Calculated properties

[GGA-PBEsol] Al2 Ni1 Ru1 [No. 123], -3% biaxial (001) strain at constant perpendicular cell length: mean distance to the nearest neighbour = 2.477 Å, shortest distance from Ru to its first shell of neighbours = 2.497 Å, longest distance from Ru to its first shell of neighbours = 2.882 Å
[GFN1-xTB (tight binding)] Ge1 Si2 [No. 74], at 6 GPa (remark: without LO-TO splitting): highest zone-center phonon frequency = 493 cm⁻¹
[rSCAN] platinum dioxide (PtO2), nanosheet, under an in-plane biaxial strain of +1.6%: ionization potential = 7.35 eV
[r²SCAN+D3(BJ)] copper(II) selenide (CuSe) [No. 129], +2.4% equibiaxial strain in (001): density of states within about 0.2 eV of the Fermi level = 0.734 states/eV per atom, energy relative to the unstrained cell = 5.166 meV/atom, mean in-plane stress, positive in tension = 1.806 GPa
[GGA-PBE] ordered HgS0.5Se0.5 [No. 156]: volume = 28.9 Å³ per atom
[AM05] simple cubic Bi [Pm-3m]: density of states within about 0.2 eV of the Fermi level = 0.552 states/eV per atom, mean Fermi velocity = 16.93 10⁵ m/s, shear modulus (Hill average) = 17.31 GPa, Young's modulus (Hill average) = 46.68 GPa, elastic constant C11 = 133.2 GPa, elastic constant C12 = 10.37 GPa [measured: Bi (R-3m): shear modulus = 12 GPa (static), Young's modulus = 31.4 GPa (293 K)]
[LDA] Cd1 In1 O4 Sc1 [No. 160], at 7.5 GPa: volume = 12.7 Å³ per atom
[GGA-PBEsol] Ga2 In1 O6 Sc1 [No. 146]: formation energy = -2.26 eV per atom
[GGA-PBE] Ge1 Pb1 Te2 Tl2, nanosheet, uniaxial strain εxx = -1.2%, x ∥ shortest lattice vector: calculated band gap = 0.00 eV
[revTPSS] Ba1 O6 Pb1 Zr2 [No. 121]: hole mass (harmonic mean over directions) = 1.181 m_e
[SevenNet-l3i5 (machine-learned potential)] rhombohedral CsGeCl3 [R3m], +0.75% biaxial strain in the (0001) plane: energy relative to the unstrained cell = 0.208 meV/atom, mean in-plane stress, positive in tension = 0.127 GPa
[r²SCAN] As2 Ga3 P1 [No. 119]: calculated smallest direct gap = 1.377 eV
[GGA-PBEsol] NaLi5P2 [P3m1]: volume = 16.1 Å³ per atom
[GGA-PBEsol] molybdenum monocarbide (MoC) [No. 194]: volume = 10.2 Å³ per atom
[MACE-MPA-0 (machine-learned potential)] Al1 Ga1 N3 Y1 [No. 8], +1.5% [100] uniaxial strain: volume = 13.1 Å³ per atom
[GGA-PBE] In1 O3 Sc1 [No. 161], constrained to the InAlO3 lattice (remark: without LO-TO splitting): highest zone-center phonon frequency = 774 cm⁻¹
[GGA-PBEsol] B1 Ga2 Ni3 Ti3 [No. 38], +1% equibiaxial strain in (001): volume = 12.7 Å³ per atom
[PET-OMat-S (machine-learned potential)] Co1 Ir1 Ru2 Si8 [No. 160]: volume = 14.8 Å³ per atom
[PBE+D4] L12 LuAl3 (remark: doubtful): density of states within about 0.2 eV of the Fermi level = 0.342 states/eV per atom
[PBE+D3(BJ)] Bi2 S6 Sn1 [No. 146], +1% equibiaxial strain in (0001): density of states within about 0.2 eV of the Fermi level = 0.476 states/eV per atom, energy relative to the unstrained cell = 0.932 meV/atom, mean in-plane stress, positive in tension = 0.595 GPa
[LDA] PTO (PbTiO3) [No. 99], +3.6% equibiaxial strain in (100): lowest optical phonon at the zone centre (negative if imaginary) = -51.36 cm⁻¹, mean electronic relative permittivity = 7.146, long-wavelength refractive index (mean over directions) = 2.673 [measured: unstrained PbTiO3 (P4mm): electronic permittivity = 7 (300 K); unstrained PbTiO3 (tetragonal, P4mm): refractive index = 2.75 (at 589 nm)]
[GGA-PBEsol] La1 O6 Ru1 Sc2 [No. 146]: volume = 12.4 Å³ per atom
[GGA-PBE] As2 Ge1 Pb1 [No. 160]: density of states within about 0.2 eV of the Fermi level = 0.156 states/eV per atom, mean Fermi velocity = 3.441 10⁵ m/s
[HSE06@PBE] Cl1 F1 Li2 [No. 123]: calculated band gap = 7.87 eV
[optB88-vdW] TaVS5 [Pmm2], +0.75% shear strain between [100] and [010]: density of states within about 0.2 eV of the Fermi level = 0.282 states/eV per atom, energy relative to the unstrained cell = 0.092 meV/atom, shear stress = 0.162 GPa
[r²SCAN+D3(BJ)] In2O [Pn-3m], at 2 GPa: density of states within about 0.2 eV of the Fermi level = 0.390 states/eV per atom
[GGA-PBE] rutile (titanium dioxide), at 10 GPa: volume = 10.2 Å³ per atom [measured: TiO2 (P42/mnm) at ambient pressure: volume = 10.40 Å³/atom (diffraction)]
[GGA-PBEsol] Ca1 Na3 Se4 Y1 [No. 215]: bulk modulus = 36 GPa
[GGA-PBEsol] Cu2 Ga1 In1 O4 [No. 164], +0.5% [0001] uniaxial strain: lattice constant a = 3.131 Å, lattice constant c = 11.60 Å, density = 6.332 g/cm³, mean distance to the nearest neighbour = 1.904 Å, shortest distance from O to its first shell of neighbours = 1.838 Å, longest distance from O to its first shell of neighbours = 2.047 Å
[PET-OMat-S (machine-learned potential)] Ru5Rh [P-3m1], +2.4% biaxial strain in the (0001) plane: volume = 14.3 Å³ per atom
[GGA-PBEsol] SrCa2Cu3O6 [Cmmm]: density of states within about 0.4 eV of the Fermi level = 0.201 states/eV per atom
[r²SCAN] ordered GaTe0.5Se0.5, nanosheet, uniaxial strain εxx = +1%, x ∥ shortest lattice vector (remark: doubtful): ionization potential = 5.88 eV